Compound & Space group & System & Theory & Remark & Result & observed \\
\hline
NaTi$_3$N$_4$ & R$\bar{3}$m, rhombohedral & - & r²SCAN & - & E$_f$ -1.6 eV/atom & - \\
Zr$_2$BTe & P6$_3$/mmc, hexagonal & - & r²SCAN & - & E$_f$ -0.9 eV/atom & - \\
TlIrCl$_6$ & R$\bar{3}$m, rhombohedral & - & HSE06 & - & calculated bandgap energy 1.4 eV & - \\
IrSbSe & Pca2$_1$, orthorhombic & - & r²SCAN & - & E$_f$ -0.5 eV/atom & - \\
Ti$_3$RhB$_4$ & Pmmm, orthorhombic & - & r²SCAN & - & V/N 10 Å3/atom & - \\
CsLi(N$_3$)$_2$ & P2$_1$/m, monoclinic & - & r2SCAN+rVV10 & - & V/N 18 Å3/atom & - \\
Mg$_2$BiI & R$\bar{3}$m, rhombohedral & - & r²SCAN & - & minimum directional electron effective mass 0.28 m₀; maximum directional electron effective mass 0.94 m₀; conduction-band density of states effective mass 1.40 m₀; energy separation to the next conduction band at the CBM 0.43 eV; minimum interband spacing to the next-higher band over near-edge electron states 0.12 eV; hole effective mass in the lightest direction 0.49 m₀ & - \\
KLaHgSe3 & R3m & - & r2SCAN+rVV10 & - & net magnetization 0.0 μB/atom & - \\
NaSbS$_2$ (sodium antimony disulfide) & P4$_1$22, tetragonal & - & a calculation of effective masses (r2SCAN on HSE06's structure, without spin-orbit coupling) & - & avg. m$_h$* 0.79 m₀; conduction-band density of states effective mass 0.30 m₀; minimum directional electron effective mass 0.30 m₀; maximum directional electron effective mass 0.38 m₀; energy separation to the next conduction band at the CBM 0.56 eV; hole DOS mass 1.17 m₀ & - \\
CaReCN & P6$_3$mc, hexagonal & - & PBE & - & E$_f$ -0.2 eV/atom & - \\
CsSnCl$_3$ (cesium trichlorostannate) & P6$_3$/mmc, hexagonal & - & HSE06 & - & calculated E$_g$ (direct) 3.69 eV & CsSnCl3 (Pm-3m): optical gap = 2.83 eV (at room temperature, by diffuse reflectance, on a powder) \\
ScTiNCl$_2$ & P3m1, trigonal & - & r2SCAN+rVV10 & - & density 3.69 g/cm³; signed distance to the hull of all other phases (positive above) 100 meV per atom; cohesive energy per atom 5.44 eV/atom; density of states at the Fermi level 0.19 per eV per atom & - \\
MgIn$_2$Te$_4$ (magnesium indium telluride) & I$\bar{4}$, tetragonal & - & rev-vdW-DF2 & - & net magnetization 0.0 μB/atom & - \\
Li$_4$Ti$_{11}$B$_6$O$_{12}$ & P321, trigonal & - & r²SCAN & - & E$_f$ -2.4 eV/atom & - \\
AgRh(CO$_3$)$_2$ & P$\bar{3}$1c, trigonal & - & HSE06 & - & calculated E$_g$ (direct) 3.49 eV & - \\
Y$_2$HS$_2$ & P6$_3$/mmc, hexagonal & - & r2SCAN+rVV10 & - & spectral width of the hyperbolic region 0.00 eV; C* 16; lightness L* 53; a* value 6; b* 15; lowest plasma energy ħω_p over all polarisations 2.86 eV & - \\
CaPtBi & Pnma, orthorhombic & - & r2SCAN+rVV10 & - & V/N 24 Å3/atom & - \\
Sr$_3$Bi$_4$I$_2$ & I4/mmm, tetragonal & - & r²SCAN & - & −ε$_1$/ε$_2$ at 633 nm 3.36; reflectance at 633 nm 69 % & - \\
YTaB$_4$ & P6/mmm, hexagonal & - & r²SCAN & - & E$_f$ -0.8 eV/atom & - \\
BaLaAgCl6 & P3 & - & r2SCAN+rVV10 & - & E$_f$ -2.4 eV/atom & - \\
Rb3PdF5 & P4/mbm & - & r²SCAN & - & net magnetization 0.0 μB/atom & - \\
NaAuSe & Cmcm, orthorhombic & - & r2SCAN+rVV10 & - & net magnetization 0.0 μB/atom & - \\
Ti$_5$Si$_3$N & P6$_3$/mcm, hexagonal & - & PBEsol, Reuss's bound at 300 K & - & Reuss-averaged bulk modulus at 300 K (PBEsol) 165.8 GPa & - \\
LuSbO$_4$ & P2/c, monoclinic & temperature: 300 & Boltzmann equation in PET-MAD, on a structure that the potential relaxed and DFT didn't & - & average lattice thermal conductivity at 300 K from the Boltzmann transport equation with a machine-learned potential 9.12 W/mK; κ$_L$ along the highest-κ$_L$ direction (BTE, MLIP, 300 K) 10.91 W/mK; κ$_L$ along the lowest-κ direction at 300 K (MLIP, BTE) 6.69 W/mK; κ$_L$,max/κ$_L$,min at 300 K (MLIP, BTE) 1.63; mean phonon thermal conductivity κ$_{ph}$ at 300 K for isotopically pure material (Boltzmann transport, machine-learned force field) 9.14 W/mK; phonon ⟨Γ/ω⟩ at 300 K (MLIP, BTE) 1.3 % & - \\
AgGaSiTe$_4$ & I$\bar{4}$, tetragonal & - & r2SCAN+rVV10 & - & density 5.61 g/cm³; signed distance to the hull of all other phases (positive above) 42 meV per atom; cohesive energy per atom 3.18 eV/atom & - \\
Mg$_3$ZrN$_3$F & Pm$\bar{3}$m, cubic & - & r²SCAN & - & E$_f$ -1.8 eV/atom & - \\
CaPd$_2$Au & P4/mmm, tetragonal & - & r²SCAN & - & V/N 18 Å3/atom & - \\
RbScSe$_2$ & R$\bar{3}$m, rhombohedral & - & r2SCAN+rVV10 & without LO-TO splitting & highest Γ-point phonon frequency 278 cm^-1 & - \\
K2NaIrF6 & Fm-3m & - & r2SCAN+rVV10 & - & net magnetization 0.0 μB/atom & - \\
Nb$_4$HTe$_2$ & P$\bar{4}$m2, tetragonal & - & r2SCAN+rVV10 & - & density 7.87 g/cm³; cohesive energy per atom 5.25 eV/atom; density of states at the Fermi level 0.727 per eV per atom & - \\
α-yttrium sulfide fluoride & - & - & r²SCAN & - & G-modulus 61 GPa; Young's modulus (Y) 155 GPa & - \\
rock-salt cerium mononitride & - & - & r²SCAN & - & calculated bandgap energy 0.0 eV & band gap = 0 eV (a metal, no gap) \\